Simulation summary

formula & symmetry & method & result & experimental value \\
\hline
α-manganese(II) molybdate & C2/m & r2SCAN+U, with HSE06's ε∞ & static dielectric constant 8.5 & static permittivity = 9.32 (polycrystal, 97% dense, microwave dielectric measurement) \\
LiCoAlF$_6$ (lithium cobalt aluminum fluoride) & P4$_2$nm & r2SCAN+U & shear modulus 43 GPa; Young's modulus 112 GPa & - \\